DFT results

Task: estimate the r2SCAN result for an isolated sheet of CrMoO6 (+1% in-plane biaxial strain).
Answer: harmonic average of the effective mass of holes over crystal directions 1.302 mₑ

Q: What does r2SCAN give for HfZr2Nb2N5 [R3m, no. 160] (+1% [0001] uniaxial strain)?
A: The mean lateral strain ε_lat is -0.325 %.

Task: estimate the GFN1-xTB (tight binding) result for SiGe [P-6m2] (+1% uniaxial strain along [11-20]) (remark: without LO-TO splitting).
Answer: maximum zone-center phonon frequency (no LO-TO splitting) 378 cm^-1
Experimentally, Si0.5Ge0.5 (diamond-type random alloy, Fd-3m) has a highest zone-centre phonon of 490 cm⁻¹ (film, 300 K, Raman scattering).

Q: What does PBEsol give for monoclinic GaAlO3 [C2/m, no. 12] ((001) biaxial strain, ε_∥ = -3%, ε_⊥ = 0)?
A: The harmonic average of the effective mass of holes over crystal directions is 2.352 mₑ, the total energy per atom referenced to zero strain is 26.25 meV atom⁻¹ and the half-trace of the in-plane stress tensor (compression negative) is -14.04 GPa.

Q: What does GFN1-xTB (tight binding) give for ordered In0.4Ga0.6N [R3m, no. 160] ([1-100], [11-20] shear strain component = +4.5%)?
A: The total energy per atom referenced to zero strain is 3.934 meV atom⁻¹ and the shear stress σ_s is 1.943 GPa.

Task: estimate the PBE0@PBE result for LaLuAl2O6 [Fm-3m].
Answer: computed direct band gap 5.710 eV

Q: What does MACE-MPA-0 (machine-learned potential) give for ordered Cd3As1.5P0.5 [R-3m, no. 166]?
A: The volume is 26.4 Å³ per atom.

Task: estimate the WC result for CoAl [R-3m, no. 166] (remark: doubtful: it includes the strain energy of another functional's geometry).
Answer: formation enthalpy -0.23 eV/atom
Experiment gives CoAl (Pm-3m) a formation enthalpy of -26.4 kcal/mol (298 K).

Task: estimate the rev-vdW-DF2 result for ordered GaTe0.5Se0.5 [R3m, no. 160] ((0001) biaxial strain, ε_∥ = -3.6%, ε_⊥ = 0).
Answer: lowest zone-center optical phonon frequency (negative if imaginary) 50.03 cm^-1

Task: estimate the PBE result for KLi2AuO2 [Imm2, no. 44].
Answer: energy difference ΔE with respect to the I4mm ordered configuration 269.0 meV atom⁻¹

Task: estimate the SevenNet-l3i5 (machine-learned potential) result for CdSnO3 [R32].
Answer: formation enthalpy -1.39 eV/atom

Task: estimate the PBE result for an isolated sheet of Li3Ga2FeS6 (remark: not the ground state).
Answer: maximum site-projected spin moment 3.416 μ_B

Q: What does MACE-MPA-0 (machine-learned potential) give for Hf4AgCu [C2/m, no. 12]?
A: The Voigt–Reuss–Hill shear modulus is 60.37 GPa and the VRH-averaged elastic modulus E is 156.3 GPa.

Task: estimate the Tersoff (force field) result for Si5C3 [P-43m] (-3% biaxial strain in the (001) plane) (remark: without LO-TO splitting).
Answer: maximum zone-center phonon frequency (no LO-TO splitting) 1858 cm^-1

Task: estimate the PBE result for TiNbSi2 [Pmmm, no. 47] (-3% [010] uniaxial strain).
Answer: DOS within ~0.2 eV of E_F 0.583 states/eV per atom, mean Fermi speed 4.615 10⁵ m/s, total energy per atom referenced to zero strain 7.041 meV atom⁻¹ and uniaxial stress (tension positive) -4.700 GPa

Q: What does r2SCAN give for CoNiB2 [P4/mmm]?
A: The net magnetization is 0.22 μ_B/atom.

Task: estimate the PBE result for Mn6IrPd [P-6m2, no. 187] (+1.6% [0001] uniaxial strain).
Answer: volume 11.9 Å³ per atom

Q: What does PBEsol give for Al2O3 [R3m, no. 160]?
A: The Voigt–Reuss–Hill shear modulus is 111.5 GPa, the VRH-averaged elastic modulus E is 286.7 GPa, the total energy with respect to the C2/m structure is 71.66 meV atom⁻¹, the Poisson's ratio (Hill) is 0.286 and the v_L (polycrystal) is 10.01 km s⁻¹.
As measured, Al2O3 (phase not stated) has a shear modulus of 148.2 GPa, a Young's modulus of 380 GPa (fiber), a Poisson's ratio of 0.26 (typical value) and a longitudinal speed of sound of 10.822 km/s (ceramic).

Task: estimate the PBE result for WVO4 [Cmmm, no. 65].
Answer: DOS within ~0.2 eV of E_F 0.616 states/eV per atom

Q: What does PBEsol give for Ca3AsSb [Pm-3m]?
A: The lowest zone-center optical phonon frequency (negative if imaginary) is -61.76 cm^-1.

Q: What does PET-MAD-S 1.6+D3(BJ) (machine-learned potential) give for Hg4Zn4S3Te5 [P3m1, no. 156]?
A: The volume is 27.8 Å³ per atom.

Q: What does PBE give for Fe8Co7Ni [P4/mmm, no. 123] (9 GPa)?
A: The a-axis lattice constant is 2.809 Å, the lattice parameter c is 22.37 Å, the mass density is 8.638 g/cm³, the nearest-neighbor distance averaged over all atoms is 2.426 Å, the shortest center-to-vertex distance in the Co coordination polyhedron is 2.416 Å and the longest Co bond length in the first coordination shell is 2.432 Å.

Q: What does GW (G₀W₀@PBE) give for ordered MoS1.25Te0.75 [Pm, no. 6]?
A: The computed direct band gap is 1.389 eV.

Q: What does vdW-DF-C09 give for 4H-ZnS [P63mc, no. 186]?
A: The formation enthalpy is -0.91 eV/atom.
As measured, ZnS (phase not stated) has a formation enthalpy of -205.98 kJ/mol (298.15 K).